Calculated properties

## TiMoN (C2)
LDA results
remark: doubtful: it includes the strain energy of another functional's geometry
relative energy E_rel (reference: I-4m2 ordering): -16.79 meV/atom

## CoNiSi4 (C2/m), -0.8% biaxial strain in the (001) plane
PBEsol results
distance from nickel to the furthest atom in its first coordination sphere: 2.340 Å
out-of-plane strain normal to (001): 0.853 %

## KAlHf2O6 (Amm2)
r2SCAN results
average volume per atom: 17 A^3/atom

## FePd2Pt (Fmmm), ferromagnetic order
BLYP results
magnetic moment per atom: 1.0 μB/atom

## SrCu2B2O6 (I4/mcm), +3% equibiaxial strain in (100)
PET-OMat-S+D3(BJ) (machine-learned potential) results
remark: not the ground state
energy difference ΔE with respect to the unstrained lattice: 10.24 meV/atom
average in-plane stress (tensile positive): 4.237 GPa

## Ti4Ni4GeSi3 (Pm)
PBEsol results
heat of formation: -0.9 eV per atom

## CrTi2HfN4 (Pmmm)
MACE-MPA-0 (machine-learned potential) results
G_VRH: 101.9 GPa
Young's modulus (Voigt–Reuss–Hill average): 262.9 GPa
Voigt-Reuss-Hill Poisson ratio ν_VRH: 0.290
aggregate compressional wave velocity VP: 6.534 km/s
polycrystalline transverse sound velocity: 3.555 km/s
Debye temperature from elastic constants: 551.0 K

## zirconium nitride (ZrN) (P63/mmc)
PBEsol results
average DOS within approximately ±0.2 eV of the Fermi level: 0.376 states/eV per atom
G_VRH: 127.5 GPa
Young's modulus (Voigt–Reuss–Hill average): 325.9 GPa
elastic constant C11: 435.7 GPa
elastic constant C12: 123.4 GPa
elastic constant C13: 136.7 GPa
experiment: ZrN (NaCl type, Fm-3m): shear modulus 159 GPa; ZrN (fcc, Fm-3m): Young's modulus 510 GPa

## HfTa2ZrSi4 (Pmm2)
LDA results
average DOS within approximately ±0.2 eV of the Fermi level: 0.441 states/eV per atom

## Ti2Nb2VN5 (I4mm), +2% equibiaxial strain in (100)
BLYP results
remark: doubtful
energy difference ΔE with respect to the unstrained lattice: 10.48 meV/atom

## LiPtGa2 (Fm-3m)
r2SCAN results
average DOS within approximately ±0.2 eV of the Fermi level: 0.220 states/eV per atom
mean magnitude of the group velocity on the Fermi surface: 11.20 10⁵ m/s
G_VRH: 36.49 GPa
Young's modulus (Voigt–Reuss–Hill average): 99.15 GPa
elastic constant C11: 133.8 GPa
elastic constant C12: 108.5 GPa

## Zn4HgS5 (I-4m2), lattice parameters set to Cd4HgS5 values
PBE0 results
theoretical bandgap energy: 2.2 eV

## RbLiTa2O6 (R32)
PBE0@PBE results
theoretical bandgap energy: 4.8 eV

## orthorhombic sodium tetrafluoroborate, +1% equibiaxial strain in (100)
RPBE results
average volume per atom: 14 A^3/atom
experiment: unstrained NaBF4 (Cmcm): volume 12.11 Å³/atom (diffraction)

## tetragonal silicon disulfide (I-42d), uniaxially strained by -4.5% along [100]
PBE results
lowest optical phonon frequency at Γ (imaginary shown as negative): 117.8 cm^-1

## tin dioxide (SnO2) (C2)
LDA results
average volume per atom: 26 A^3/atom
experiment: SnO2 (P42/mnm): volume 11.92 Å³/atom (diffraction)

## Ga2Al3As5 (R3m)
optB88-vdW results
average volume per atom: 24 A^3/atom

## KLiTa2O6 (R32), P = 8 GPa
PBEsol results
unit cell dimension a: 5.377 Å
lattice parameter c: 13.58 Å
density: 7.383 g cm⁻³
mean nearest-neighbour (NN) spacing: 2.030 Å
shortest bond length from Ta to its first coordination sphere: 1.948 Å
distance from tantalum to the furthest atom in its first coordination sphere: 1.985 Å

## CuO, sheet
HSE06 results
remark: doubtful: this k-mesh is coarse for a metal
workfunction: 5.4 eV

## bismuth-II
r2SCAN results
average volume per atom: 34 A^3/atom
experiment: Bi (R-3m): volume 35.38 Å³/atom (diffraction)

## Cr2MoO9 (Cmmm)
TPSS results
remark: doubtful: it includes the strain energy of another functional's geometry
heat of formation: -1.4 eV per atom

## NbWTe4 (Cm)
PBE results
average DOS within approximately ±0.2 eV of the Fermi level: 0.525 states/eV per atom

## zirconium silicon selenide (ZrSiSe) (P4/nmm)
PBE+D3(BJ) results
bulk modulus B: 120 GPa
experiment: bulk modulus 80 GPa (tetragonal P4/nmm, 298 K, Birch-Murnaghan fit, B0' = 16, high-pressure synchrotron XRD)

## Hf4ZrN5 (Immm)
MS2 results
average DOS within approximately ±0.2 eV of the Fermi level: 0.284 states/eV per atom